DFT results

| Formula | Space group | Case | experimental value | Functional | Computed smallest direct gap [eV] |
|---|---|---|---|---|---|
| rock-salt calcium monosulfide | Fm-3m, no. 225 | under biaxial strain of +1.6% in the (111) plane, other dimensions fixed | unstrained CaS (NaCl type, Fm-3m): smallest direct gap = 5.34 eV (single crystal, 2 K, direct gap at X point) | PBE0@PBE | 5.134 |
| ordered Sc$_{0.5}$Ga$_{0.5}$N | P-4m2, no. 115 | - | - | GW (G0W0 from PBE) | 3.760 |
| silver monoiodide | F-43m, no. 216 | - | band gap = 2.8 eV (zincblende) | GW (G0W0 from PBE) | 2.405 |
| tetragonal zinc(II) fluoride | - | +2% equibiaxial strain in (001) | unstrained ZnF2 (P42/mnm): band gap = 7.0 eV | DFT-PBEsol | 3.424 |
| calcium dichloride | Fm-3m, no. 225 | - | CaCl2 (Pnnm): band gap = 10.5 eV (single crystal, XPS and quantum yield) | DFT-r2SCAN | 5.443 |
| rock-salt caesium fluoride | - | under biaxial strain of -3% in the (001) plane, other dimensions fixed | - | HSE06@PBE | 7.551 |
| hexagonal lanthanum(III) oxide | - | 2.5 GPa | La2O3 (C-form, Ia-3): optical gap = 5.6 eV (film, onset of strong absorption, UV absorption edge) | PBE0@PBE | 6.547 |
| Be2C | Fm-3m | -0.8% biaxial strain in the (001) plane | - | GW (G0W0 from PBE) | 5.260 |
| rock-salt strontium monosulfide | Fm-3m, no. 225 | - | smallest direct gap = 4.83 eV (NaCl type, single crystal, 2 K, direct gap at X point) | r²SCANh | 3.936 |
| zinc-blende boron nitride | - | [110] axis strained uniaxially by -1.5% | BN (hexagonal (layered), P63/mmc): smallest direct gap = 6.42 eV (film, 300 K, photocurrent excitation spectroscopy) | HSE06@PBE | 10.36 |
| rutile SnO2 | P42/mnm | -1.6% biaxial strain in the (001) plane | unstrained SnO2 (P42/mnm): band gap = 3.6 eV (bulk) | DFT-PBEsol | 0.984 |
| strontium zinc nitride Sr$_{2}$ZnN$_{2}$ | I4/mmm, no. 139 | 5 GPa | - | HSE06@PBE | 1.824 |
| LiBaBi | P63/mmc | - | - | HSE06@PBE | 1.125 |
| B1 common salt | - | 8 GPa | NaCl (Fm-3m) at ambient pressure: band gap = 8.97 eV | HSE06@PBE | 7.436 |
| Ruddlesden-Popper dibarium stannate | - | 3 GPa | - | DFT-PBEsol | 3.333 |
| 2H-aluminium nitride | - | - | band gap = 5.9 eV (hexagonal, 293 K) | PBE+D4 | 4.253 |
| zinc-blende aluminium antimonide | - | - | smallest direct gap = 2.3 eV | PBE0 | 3.056 |
| YTaSe4 | No. 13 | - | - | HSE06@PBE | 1.614 |
| calcium cadmium arsenide CaCd$_{2}$As$_{2}$ | P-3m1, no. 164 | - | - | DFT-HSE06 | 1.103 |
| B3 beryllium telluride | - | 2 GPa | BeTe (zinc blende, F-43m) at ambient pressure: smallest direct gap = 4.1 eV (300 K, optical reflection) | DFT-HSE06 | 4.450 |
| GaAl$_{2}$NP$_{2}$ | P3m1, no. 156 | under biaxial strain of -2.25% in the (0001) plane, other dimensions fixed | - | DFT-r2SCAN | 0.494 |
| BaMg2P2 | P-3m1 | - | - | PBE0@PBE | 3.179 |
| macedonite (lead titanium oxide) | - | 12 GPa | - | DFT-HSE06 | 2.765 |
| InAl$_{2}$P$_{2}$As | I-4m2, no. 119 | - | - | PBE+D3(BJ) | 1.760 |
| InB$_{3}$N$_{4}$ | P-43m, no. 215 | -0.75% equibiaxial strain in (001) | - | GW (G0W0 from PBE) | 4.528 |
| cubic calcium difluoride | - | 20 GPa | CaF2 (Fm-3m) at ambient pressure: smallest direct gap = 12.1 eV (far-UV reflectance) | RPBE | 8.612 |
| GaBAs$_{2}$ | P-4m2, no. 115 | - | - | GW (G0W0 from PBE) | 1.212 |
| wurtzite gallium mononitride | P6$_{3}$mc, no. 186 | 3 GPa | GaN (2H, P63mc) at ambient pressure: band gap = 3.39 eV (300 K) | DFT-PBEsol | 1.995 |
| CuAu-ordered GaP$_{0.5}$As$_{0.5}$ | - | -1% equibiaxial strain in (001) | GaP0.5As0.5 (alloy, F-43m): smallest direct gap = 2.04 eV (polycrystal, 1e+17 carriers per cm³, 300 K, electroreflectance) | DFT-HSE06 | 2.052 |
| rock-salt barium monosulfide | - | +0.75% equibiaxial strain in (111) | unstrained BaS (NaCl structure, Fm-3m): smallest direct gap = 3.94 eV (2 K, at X) | GW (G0W0 from PBE) | 3.595 |
| InGaAl2N4 | I-4 | - | - | DFT (LDA) | 2.070 |
| potassium fluoride | Fm-3m, no. 225 | +2% equibiaxial strain in (001) | unstrained KF (rocksalt, Fm-3m): band gap = 10.7 eV | PBE0@PBE | 8.998 |